First-principles data

r2SCAN+D3(BJ) gives Au2CsK2P2Rb in Pm, monoclinic (biaxial ε∥ = +2%, (001) plane) a volume of 30 Å³ per atom.
r²SCAN predicts that aluminum antimonide (AlSb) (under uniaxial strain of -2% in the [111] direction) has an energy relative to the unstrained cell of 3.692 meV/atom and a uniaxial stress, positive in tension of -2.003 GPa.
HSE gives intermetallic Ag2CuAl3 in P-3m1, trigonal a formation energy of 0.0 eV per atom.
r2SCAN-L gives C2GePb2Sn in P3m1, trigonal a calculated band gap of 0.0 eV.
optPBE-vdW gives niobium tin platinum selenide (NbSn2PtSe8) in P2/m, monoclinic a formation energy of -0.4 eV per atom.
r²SCAN gives F6MoSb in R-3, rhombohedral a lowest optical phonon at the zone centre (negative if imaginary) of 101.8 cm⁻¹.
r²SCAN gives intermetallic Rh3PtAl4 in Pmmm, orthorhombic (pressure: 1.5 GPa) a longest distance from Al to its first shell of neighbours of 3.186 Å and a change in volume of -0.701 %.
r2SCAN+D3(BJ)-ATM gives potassium sodium niobium oxide (KNaNb2O6) in R3m, rhombohedral a static dielectric constant of 61. Experiment gives K0.5Na0.5NbO3 (alloy, Amm2) a static permittivity of 420 (ceramic, at 100 kHz).
r²SCAN predicts that Ti3TaZn2 in P-3m1 (on the lattice of Ti3TaSn2) has a density of states within about 0.2 eV of the Fermi level of 1.345 states/eV per atom, a Drude plasma energy (mean over directions) of 2.602 eV, a Drude plasma energy (in the basal plane) of 2.481 eV, a Drude plasma energy (along c) of 2.827 eV, a resistivity times mean free path, ρλ (mean over directions) of 14.51 10⁻¹⁶ Ω m² and a resistivity times mean free path, ρλ (in the basal plane) of 15.56 10⁻¹⁶ Ω m².
r²SCAN predicts that CuIrNi2Al4 in Pmm2 has a density of 7.987 g/cm³, a mean distance to the nearest neighbour of 2.489 Å, a lattice constant a of 2.920 Å, a lattice constant b of 4.141 Å, a lattice constant c of 8.272 Å and a mean distance from the Cu site to its 14 nearest neighbours of 2.716 Å.
r²SCAN gives VTaNb in I4mm a resistivity from phonons at 300 K (in the basal plane) of 29.85 μΩ cm, a resistivity from phonons at 300 K (along c) of 46.65 μΩ cm, an electron-phonon coupling constant λ of 1.513 and an electrons' mean free path at 300 K of 1.647 nm.
SevenNet-l3i5 (machine-learned potential) gives AlBa3FO4 in I4/mcm, tetragonal (remark: without LO-TO splitting) a highest zone-center phonon of 671 cm⁻¹.
optB88-vdW gives γ-Mg2O4Si (biaxial ε∥ = -3.6%, (001) plane) a volume of 9 Å³ per atom. As measured, unstrained Mg2O4Si (Fd-3m) has a volume of 9.36 Å³/atom (diffraction).
DFT-LDA gives HfS3Se3Sn2 in P3m1, trigonal a volume of 23 Å³ per atom.
GGA-PBEsol predicts that intermetallic PdNiGa2 in P4/mmm, tetragonal has a volume of 13 Å³ per atom.
GGA-PBEsol predicts that intermetallic Ta2W2Ag in I4/mmm, tetragonal has a volume of 17 Å³ per atom.
r²SCAN gives strontium platinum arsenide (SrPtAs) in P63/mmc, hexagonal a resistivity from phonons at 300 K (in the basal plane) of 34.88 μΩ cm, a resistivity from phonons at 300 K (along c) of 524.4 μΩ cm, an electron-phonon coupling constant λ of 0.849 and an electrons' mean free path at 300 K of 3.055 nm.
GGA-PBEsol gives B2Ga2In3N7 in R3m, rhombohedral (remark: doubtful: two programs disagree under PBEsol) a formation energy of -0.1 eV per atom.
HISS predicts that CdRh2Zn in Fm-3m has a calculated band gap of 0.0 eV.
GGA-PBEsol predicts that CdSSe2Zn2 in Cm, monoclinic (under uniaxial strain of +2% in the [100] direction) has a lowest optical phonon at the zone centre (negative if imaginary) of 52.59 cm⁻¹.
PET-OMAD-S (machine-learned potential) predicts that hafnium niobium aluminum carbide (Hf2NbAlC4) in Pmmm, orthorhombic has a shear modulus (Hill average) of 156.6 GPa, a Young's modulus (Hill average) of 384.3 GPa, a Poisson's ratio (Hill average) of 0.227, a longitudinal speed of sound in a polycrystal of 6.818 km/s, a transverse speed of sound in a polycrystal of 4.053 km/s and an elastic Debye temperature of 593.2 K.
r2SCAN+D3(BJ) predicts that GeO8Zr3 in Pmmm, orthorhombic has a hole mass (harmonic mean over directions) of 2.129 m_e.
SevenNet-l3i5 (machine-learned potential) gives intermetallic MgNbCuNi in F-43m, cubic a bulk modulus of 131 GPa.
PET-MAD-S 1.6 (machine-learned potential) predicts that CdSe2Sn2Te in P3m1, trigonal (biaxial ε∥ = -3%, (0001) plane) (remark: without LO-TO splitting) has a highest zone-center phonon of 162 cm⁻¹.